First-principles data

Q: What does MACE-MPA-0 (machine-learned potential) give for Ge3Si in P-4m2?
A: The volume is 22.4 Å^3/atom.

Task: estimate the r2SCAN+rVV10 result for AlGaAsP in Pmm2 (+1.2% biaxial strain in the (010) plane).
Answer: hole conductivity effective mass (directional harmonic mean) 0.245 mₑ, E_strained − E_unstrained 3.420 meV per atom and ⟨σ_∥⟩ (tension positive) 2.107 GPa

Q: What does revTPSS give for monoclinic Sr₂ZrRuO₆ in C2/m, #12 (+1.5% [100] uniaxial strain)?
A: The calculated band gap E_g is 0.00 eV.

Task: estimate the optB88-vdW result for rhombohedral ordered Cd₀.₅Zn₀.₅Se₀.₅Te₀.₅ in R3m, #160 ((101̄0)-plane biaxial strain: -3.6%) (remark: without LO-TO splitting).
Answer: highest optical phonon frequency at Γ 213 cm⁻¹

Q: What does SevenNet-0 (machine-learned potential) give for rhombohedral SiC in R3̄m, #166?
A: The volume is 10.7 Å^3/atom.
Experiment gives SiC (R3m) a volume of 10.35 Å³/atom (diffraction).

Q: What does PBEsol give for tetragonal CeRu₂Si₂ in I4/mmm, #139 ((100)-plane biaxial strain: -2%)?
A: The DOS near E_F (about ±0.2 eV) is 1.060 states/eV per atom, the maximum atom-resolved spin moment is 0.000 μB, the E_strained − E_unstrained is 9.471 meV per atom and the ⟨σ_∥⟩ (tension positive) is -4.870 GPa.

Q: What does SevenNet-0 (machine-learned potential) give for rhombohedral ZrW₃TiC₅ in R3m, #160 ((0001)-plane biaxial strain: +1.2%)?
A: The volume is 11.0 Å^3/atom.

Q: What does LDA give for monoclinic Pd₃Sn₂Bi₂ in Cm, #8 (pressurized to 9 GPa)?
A: The volume is 19.9 Å^3/atom.

Task: estimate the PBE result for monoclinic TlAlH₄ in C2/c, #15.
Answer: hole conductivity effective mass (directional harmonic mean) 0.501 mₑ and energy relative to the I4/mcm phase -17.03 meV per atom

Q: What does PBEsol give for a two-dimensional crystal of W₃Se₅S (biaxial strain ε_∥ = +0.5%) (remark: doubtful)?
A: The E_vac − E_VBM is 5.14 eV.

Task: estimate the LDA result for orthorhombic RuCoNiSi₆ in Imm2, #44.
Answer: DOS near E_F (about ±0.2 eV) 0.391 states/eV per atom

Q: What does r2SCAN give for tetragonal TiTaC₂ in P4/mmm, #123 (uniaxial [100] strain of +2%, laterally clamped)?
A: The DOS near E_F (about ±0.2 eV) is 0.289 states/eV per atom, the average v_F is 7.168 10⁵ m/s, the E_strained − E_unstrained is 7.677 meV per atom and the longitudinal stress in uniaxial tension (+) or compression (−) is 11.21 GPa.

Task: estimate the revPBE+D3(BJ) result for hcp Cd.
Answer: min. optical phonon freq. at Γ (imag. as negative) 37.31 cm⁻¹

Q: What does PBEsol give for ZrMoRu2N2 in P4mm?
A: The DOS near E_F (about ±0.2 eV) is 0.772 states/eV per atom.

Task: estimate the MACE-MPA-0 (machine-learned potential) result for hieratite (K₂SiF₆) (-1.5% [111] uniaxial strain).
Answer: volume 15.9 Å^3/atom
When unstrained K2SiF6 (Fm-3m) is measured, the volume is 14.99 Å³/atom (diffraction).

Q: What does PET-OMat-S (machine-learned potential) give for monoclinic ordered PdGe₀.₂₅Si₀.₇₅ in P2₁, #4?
A: The bulk elastic modulus is 136 GPa.

Task: estimate the PBE result for monoclinic PtPdNi₂Si₄ in Pm, #6 ((001) biaxial strain, ε_∥ = +2.4%, ε_⊥ = 0).
Answer: average nearest-neighbor distance ⟨d_NN⟩ 2.367 Å, shortest center-to-vertex distance in the Ni coordination polyhedron 2.345 Å and longest Ni–neighbour distance in the first coordination sphere 2.859 Å

Q: What does LDA give for trigonal PtS₂ in P3̄m1, #164 ((0001) biaxial strain, ε_∥ = +2%, ε_⊥ = 0) (remark: without LO-TO splitting)?
A: The highest optical phonon frequency at Γ is 338 cm⁻¹.
Measurements on PtS2 (P-3m1) find a highest zone-centre phonon of 343 cm⁻¹ (film, Raman).

Q: What does PBEsol give for a two-dimensional crystal of CoCrCl₆ (ε_xx = +4%, other strain components zero, x ∥ shortest lattice vector)?
A: The CBM depth below vacuum is 5.43 eV.

Q: What does PBE give for monoclinic ordered Mg₀.₅Cd₀.₅PbO₂ in Pm, #6?
A: The electron effective mass m* is 0.61 mₑ.

Task: estimate the HSE06 result for cubic Li₂S in Fm3̄m, #225 (pressurized to 4 GPa).
Answer: calculated band gap E_g 4.28 eV

Task: estimate the PBE result for tetragonal Cu₂HgSnO₄ in I4̄2m, #121.
Answer: net spin moment 0.02 μ_B/atom

Q: What does PBEsol give for trigonal ordered GaP₀.₅As₀.₅ in P3m1, #156 (pressurized to 1.5 GPa)?
A: The min. optical phonon freq. at Γ (imag. as negative) is 60.02 cm⁻¹.

Task: estimate the PBE result for trigonal Cu₆TeSe₅ in P3m1, #156 ((0001)-plane biaxial strain: +2%).
Answer: E_strained − E_unstrained 4.882 meV per atom and ⟨σ_∥⟩ (tension positive) 2.246 GPa